Computed values

According to SCAN+rVV10, Cu₂CdGeS₂Se₂ (space group Fmm2) has a V/N of 21.0 Å³ per atom. At the r2SCAN+D3(BJ) level, Sb₂O₃ (space group P2₁/c) (biaxial ε∥ = -3.6%, (010) plane) (remark: doubtful: it relaxed to a cell whose proportions differ from the given one's by over 8%) shows a V/N of 17.4 Å³ per atom. Measurements on unstrained Sb2O3 (Fd-3m) find a volume of 17.34 Å³/atom (diffraction). At the GGA-PBEsol level, Sc2S2Te (space group Immm) (+3% biaxial strain in the (100) plane) shows a V/N of 25.2 Å³ per atom. At the LDA level, YSeI (space group Pmmn) (biaxial ε∥ = -1%, (001) plane) shows a V/N of 32.6 Å³ per atom. At the rigid-ion Morse (force field) level, MgSiO₃ (space group R32) (P = 4 GPa) shows a V/N of 8.9 Å³ per atom. In experiments on MgSiO3 (Pbca) at ambient pressure, the volume is 10.42 Å³/atom (diffraction). At the LDA level, Ir₂GaAl (space group P4/mmm) shows a V/N of 13.3 Å³ per atom. At the HSEsol level, AlN (space group F4̄3m) (-2% strain applied along the [110] axis) shows a V/N of 10.2 Å³ per atom. Measurements on unstrained AlN (P63mc) find a volume of 10.43 Å³/atom (diffraction). According to r²SCAN, Cs₂Na₃H₅ (space group C2/m) has a V/N of 20.6 Å³ per atom. According to WC, ZrIr5P (space group P4/mmm) has a V/N of 14.9 Å³ per atom. At the r²SCAN level, MgBe₂ZnSe₃S (space group Cm) shows a V/N of 19.9 Å³ per atom. At the optB86b-vdW level, Rb₂CaThO₄ (space group P2/m) shows a V/N of 18.3 Å³ per atom. According to HSEsol, SrIrCuZn (space group R3m) has a V/N of 20.8 Å³ per atom. At the r²SCAN level, Mo2RuNi (space group Cmmm) shows a V/N of 13.8 Å³ per atom. According to HSE, ZrTa2Mo (space group P4/mmm) has a V/N of 18.6 Å³ per atom. According to MS-PBEl, chalcopyrite MgSiP₂ (+1% strain applied along the [100] axis) has a V/N of 21.2 Å³ per atom. Experiment gives unstrained MgSiP2 (I-42d) a volume of 20.65 Å³/atom (diffraction). According to HSE, Ba₂Cu₃AgO₄ (space group C2/m) has a V/N of 17.2 Å³ per atom. According to GGA-PBEsol, Cd₄STe₃ (space group Pmm2) has a V/N of 31.5 Å³ per atom. According to SOGGA, MgGa2S4 (space group P-42m) has a V/N of 21.3 Å³ per atom. Experiment gives MgGa2S4 (C2/c) a volume of 20.81 Å³/atom (diffraction). At the PET-OMat-S (machine-learned potential) level, YScInN3 (space group I4mm) shows a V/N of 13.2 Å³ per atom. According to GGA-PBEsol, BiInS₂ (space group R3m) has a V/N of 25.8 Å³ per atom. At the PET-OMAD-S (machine-learned potential) level, InAl₄N₅ (space group I4̄) shows a V/N of 11.3 Å³ per atom. According to HSE, Li₂InAlTe₄ (space group I4̄) has a V/N of 31.6 Å³ per atom. According to r²SCAN, TiMoRu6 (space group P4/mmm) has a V/N of 14.1 Å³ per atom. According to r²SCAN, MgZrCo₄ (space group F4̄3m) has a V/N of 13.5 Å³ per atom.